First-principles data

Formula; Symmetry; System; measured; Theory; Result
NiBaC2; Amm2, no. 38; -; -; r²SCAN; "density ρ 5.80 g/cc; E_coh 5.58 eV/atom"
CsCl-type ZnSc; -; -; volume = 18.80 Å³/atom (diffraction); PBE; atomic volume 18.8 Å3/atom
O3-NaTiO2; R-3m; (0001) surface; -; PBE; specific surface energy 0.74 J/m2
BaPtIn; P4/nmm; -; -; PET-MAD, harmonic (on a structure that the potential relaxed and DFT didn't); "lowest zone-center optical phonon frequency (MLIP, imaginary shown as negative) 62 cm⁻¹; highest Γ-point phonon frequency without LO-TO splitting (machine-learning potential) 153 cm⁻¹; lowest cell-doubling zone-boundary phonon frequency (MLIP, imaginary modes shown as negative) 26 cm⁻¹; MLIP minimum phonon frequency ω_min (negative if imaginary, otherwise 0) 0 cm⁻¹; highest phonon wavenumber calculated with a machine-learning force field 161 cm⁻¹; average vibrational frequency calculated with a machine-learned force field 91 cm⁻¹"
NaLaSe2; R-3m; -; -; HSE06; calculated direct band gap 3.40 eV
SrLiF3; Pm-3m, no. 221; -; -; r²SCAN; "density ρ 4.53 g/cc; energy above the convex hull of competing phases 43 meV/atom; E_coh 4.97 eV/atom"
RaRb2O2; P-3m1, no. 164; -; -; HSE06; calculated E_gap 2.40 eV
HfSc2Te5; C2/m, no. 12; -; -; HSE06; calculated E_gap 0.38 eV
MoNa2O4; I-42d, no. 122; -; -; r²SCAN; magnetic moment per atom 0.00 μ_B/atom
InAs incorporating 47% GaAs and 10^19.3 magnesium atoms per cm³, grown at 600 °C with anion share 0.85 under a hydrogen pressure of 10^−1 bar and subsequently heat-treated at 400 °C; -; -; -; VASP (PBEsol); "common logarithm of the number of holes per cubic centimeter 19.30; log₁₀ solid solubility (cm⁻³) 19.54; μ − μ_sat -0.0805 eV"
Sc2ZnS4 thiospinel; -; -; -; DD-RSH-CAM with spin-orbit coupling; calculated energy by which the lowest direct gap exceeds the band gap with the DD-RSH-CAM functional 0.00 eV
Ir2TmP2; P4/nmm, no. 129; -; -; r²SCAN; atomic volume 15.8 Å3/atom
B2SeS; P3m1, no. 156; -; -; rev-vdW-DF2; "density ρ 3.67 g/cc; energy above the convex hull of competing phases 41 meV/atom"
rutile-type ZrO2; P42/mnm, no. 136; -; ZrO2 (phase not stated): formation enthalpy = -1101.3 kJ/mol, or -3.8047 eV/atom (298 K); r2SCAN+rVV10; heat of formation -3.73 eV/atom
OV⁰ in 3C-SiC with cap Sn at (+0.4, −0.6, 0)% strain; -; -; -; VASP (PBE, k-mesh); "ZPL 1.069 eV; Huang–Rhys parameter S 1.34; radiative lifetime (τ_r) 69.6 ns"
Nb2HSe4; Pmma, no. 51; -; -; r²SCAN; calculated E_gap 0.00 eV
Ga4AlAs5; Cmc21; -; Al0.2Ga0.8As (alloy, F-43m): band gap = 1.76 eV (film, low temperature, -400 mV bias, photocurrent onset); HSE06; calculated direct band gap 1.75 eV
alpha-ZrNI; Pmmn, no. 59; (001)-oriented surface; -; band alignment in G0W0 (on r2SCAN's bands); "G0W0 ionization potential 7.14 eV; E_vac − E_CBM (G0W0, most stable face) 4.33 eV"
dolomite-type CaSnB2O6; -; -; density = 4.2 g/cm³ (nordenskiöldine, dolomite type, natural mineral); PBEsol; density ρ 4.17 g/cc
SiGe alloy (Ge content: 5%, B concentration: 10^20.3/cm³, growth: 650 °C in 10^−1 bar hydrogen, post-growth anneal: 300 °C); -; -; -; our DFT code (r2SCAN); "common logarithm of the number of holes per cubic centimeter 20.30; μ − μ_sat 0.512 eV"
CoThSi3; I4mm, no. 107; (101)-oriented surface, NM calculation; -; r2SCAN+rVV10; specific surface energy 1.92 J/m2
Sr2BeGe2O7; P-421m; -; -; r²SCAN; magnetic moment per atom 0.00 μ_B/atom
ZrO4Te; P21/c, no. 14; -; -; r2SCAN+D4; magnetic moment per atom 0.00 μ_B/atom
chalcopyrite AlCuTe2; -; -; density = 5.5 g/cm³ (chalcopyrite); r²SCAN; "density ρ 5.24 g/cc; energy above the convex hull of competing phases -35 meV/atom; E_coh 3.43 eV/atom"
rhombohedral NbKO3; R3m, no. 160; -; NbKO3 (P4mm): volume = 12.98 Å³/atom (diffraction); r²SCAN; atomic volume 13.0 Å3/atom
LaPdIn; P-62m; -; -; r²SCAN; "density ρ 8.23 g/cc; energy above the convex hull of competing phases -45 meV/atom; E_coh 4.36 eV/atom; D(E_F) 0.92 per eV per atom"
CuCa2O2Cl; R-3m, no. 166; -; -; HSE06; calculated direct band gap 4.28 eV
Cu4Zr2As5; I4/mmm, no. 139; (116)-oriented surface; -; learned potential, on a structure that it relaxed and DFT didn't; "adsorption energy of atomic hydrogen with the structure optimized and evaluated by a machine-learning potential -0.53 eV; adsorption energy E_ads of CH3 (structure optimized and energy computed with a machine-learning interatomic potential) 0.32 eV; hydrogen adsorption energy minus CH3 adsorption energy, relaxed and evaluated with a machine-learning interatomic potential -0.86 eV"
Si: the Si(001) surface with 1 B, 1 P and 3 H added, and 1 Si removed, structure 4053dd; -; -; -; our DFT code (PBEsol); total energy change from the initial state -1.40 eV
surface of H3C–Si(O)–Si–SH dimers at a strain of +1%; -; -; -; Quantum ESPRESSO (PBE, equivalent core); "left-atom Si 2p BE shift 0.59 eV; Si 2p core-level shift of the right atom 0.38 eV"
SnInF3; R-3, no. 148; (0001)-oriented surface, against: Si; -; HSE06, with the vacuum from r2SCAN+rVV10; "ionization energy (HSE06) 5.24 eV; depth of the HSE06 conduction band minimum below the vacuum level 2.51 eV"
SnPbF8; I-4m2, no. 119; -; -; r2SCAN+rVV10; calculated E_gap 2.85 eV